{"formula": "MnP-type NiSi", "xc": "GGA-PBEsol", "mean atomic volume [Å3/atom]": 11.8, "experimental value": "volume = 12.10 Å³/atom (diffraction)"}
{"formula": "BiSbSe₃", "case": "point defect Mn_Bi in a sheet, with 25% manganese", "xc": "HSEsol", "calculated widest DOS gap near the Fermi level EF [eV]": 0.895, "calculated occupied-unoccupied gap [eV]": 0.000, "net spin magnetization integrated over the cell [Bohr magnetons]": 4, "largest local spin magnetic moment μ_spin [Bohr magnetons]": 4.194}
{"formula": "In₂AlP₃(11-20) surface", "sg": "P3m1", "case": "film 8.2 angstroms in thickness", "xc": "vdW-DF-cx", "calculated direct gap Eg,dir [eV]": 1.521}
{"formula": "InBiSb₂Te₆", "case": "ultrathin sheet", "xc": "PET-OMAD-S (machine-learned potential)", "average in-plane Young's modulus Y2D [N/m]": 45.20, "E_mix (reference: BiSbTe₃ and InSbTe₃ sheets of the same type) [meV per atom]": 0.803}
{"formula": "Sc4AlInN6", "sg": "Cm", "xc": "GGA-PBEsol", "electron effective mass [m_e]": 0.39}
{"formula": "V₂MoO₈", "sg": "Cm", "xc": "r2SCAN+rVV10", "mean atomic volume [Å3/atom]": 12.9, "experimental value": "V2MoO8 (Cmm2): volume = 13.18 Å³/atom (diffraction)"}
{"formula": "tetragonal SrHfO₃(100) surface", "case": "film 8.6 angstroms in thickness", "xc": "HSE06@PBE", "electron affinity [eV]": 1.93}
{"formula": "PdNi(10-10) surface", "sg": "R-3m", "case": "film 3.8 angstroms in thickness", "xc": "GGA-PBEsol", "electron work function [eV]": 4.99}
{"formula": "In₂Ga₃PAs₄", "sg": "Cm", "case": "point defect Fe_Ga (site 2 of 3), 1 out of 9", "xc": "MACE-MPA-0+D3(BJ) (machine-learned potential)", "ΔE_sub [eV]": 1.38}
{"formula": "Co2TaNb5S12", "sg": "P321", "xc": "PET-OMat-S (machine-learned potential)", "polycrystalline shear modulus in the Voigt-Reuss-Hill approximation [GPa]": 62.64, "Hill-averaged Young's modulus [GPa]": 149.1, "maximum zone-centre vibrational frequency of the computational cell [1/cm]": 401.7, "enthalpy of mixing ΔH_mix from the P6322 end members CoTa₃S₆ and CoNb₃S₆ [meV per atom]": -0.065}
{"formula": "Ta₂NbC₃", "sg": "P-3m1", "case": "point defect Ti_Nb, 1 out of 4", "xc": "PET-MAD-S 1.6 (machine-learned potential)", "ΔE_sub [eV]": -0.96}
{"formula": "NiAs-type RhTe", "case": "neutral point defect Nᵢ, 32-atom supercell, Rh-rich conditions", "xc": "GGA-PBE", "remark": "doubtful: it includes the strain energy of another functional's geometry", "formation energy [eV]": 3.66}